Simulation summary

At the r²SCAN level, FePtSi2 (P21/m) shows a volume of 13.4 Å^3/atom.
According to r2SCAN+rVV10, MgTe (P42/mnm) has a calculated band gap of 3.06 eV. Measurements on MgTe (zincblende, F-43m) find a band gap of 3.4 eV (direct, low temperature).
According to r2SCAN+rVV10, GdBrCl(101) (Pm) (remark: may be polar) has a γ_surf of 0.48 J/m².
At the r2SCANh level, NaGaTe2 (Pna21) shows a calculated direct band gap of 2.53 eV, a calculated band gap in the presence of spin-orbit coupling of 2.27 eV, a ρ of 4.23 g cm⁻³ and a signed distance to the hull of all other phases (positive above) of 15 meV/atom.
According to r²SCAN, Sc2Ta2N (P4/nmm) has a largest local moment of 0.64 Bohr magnetons and an absolute spin polarisation at the Fermi level of 1 %.
At the r2SCAN+U level, CoRh3O6 (R3m) shows a ρ of 7.01 g cm⁻³, a signed distance to the hull of all other phases (positive above) of 16 meV/atom and an electronic DOS g(EF) of 0.15 per eV per atom.
According to r²SCAN, Be4Ni3Al5O16(11-2) (P1) (remark: may be polar) has a γ_surf of 1.78 J/m².
At the r²SCAN level, Cs2CoO3 (Cmce) shows a ΔEf of -1.47 eV per atom.
According to r²SCAN, crednerite CuMnO2 has a bulk elastic modulus of 129 GPa. In the lab, CuMnO2 (C2/m) shows a bulk modulus of 116 GPa (monoclinic distorted delafossite, powder, synchrotron XRD in diamond anvil cell).
According to r²SCAN, AgZn2AlO4 (I-42m) has a ΔEf of -1.82 eV per atom.
At the r²SCAN level, TiPtCu2 (Pmm2) shows a ρ of 11.23 g cm⁻³, a signed distance to the hull of all other phases (positive above) of 124 meV/atom, a cohesive energy Ec of 4.93 eV per atom and an electronic DOS g(EF) of 0.72 per eV per atom.
According to r2SCAN+U+rVV10, YBiCo2Se5 (P21/m) has a ρ of 5.63 g cm⁻³.
According to HSE06, CaGe2Br6 (P-31m) has a calculated direct band gap of 3.44 eV and a calculated band gap in the presence of spin-orbit coupling of 3.41 eV.
At the r²SCAN level, ZrFeSn2 (Cmcm) shows a ΔEf of -0.10 eV per atom.
At the r²SCAN level, Ta4V5B8 (I4/m) shows a magnetic moment of 0.00 μB per atom.
At the r²SCAN level, Pt3P2 (Cmcm) (spin-restricted) shows a volume of 17.2 Å^3/atom.
According to r2SCAN+U, FeTaO4 (I41md) has a calculated band gap of 2.52 eV.
At the r²SCAN level, Bi6RuO12 (P-1) shows a ρ of 9.02 g cm⁻³, a signed distance to the hull of all other phases (positive above) of 25 meV/atom, a cohesive energy Ec of 4.06 eV per atom and an electronic DOS g(EF) of 0.17 per eV per atom.
At the r²SCAN level, Al3O4 (C2/c) shows a volume of 9.4 Å^3/atom.
At the r²SCAN level, Fe4GeO8(01-15) (R3m) (remark: may be polar) shows a γ_surf of 1.10 J/m².
According to HSE06, CsTaS4 (P-1) has a ΔEf of -1.01 eV per atom.
At the r²SCAN level, Pb2Tc3O8(001) (P2/m) shows a γ_surf of 0.95 J/m².
According to r²SCAN, Mn2Co4B3 (Pmma) has a ρ of 7.62 g cm⁻³, a signed distance to the hull of all other phases (positive above) of 50 meV/atom, a cohesive energy Ec of 5.15 eV per atom and an electronic DOS g(EF) of 0.54 per eV per atom.
At the r²SCAN level, LaAlO3 (R-3) shows a volume of 12.5 Å^3/atom. When LaAlO3 (Pm-3m) is measured, the volume is 11.11 Å³/atom (diffraction).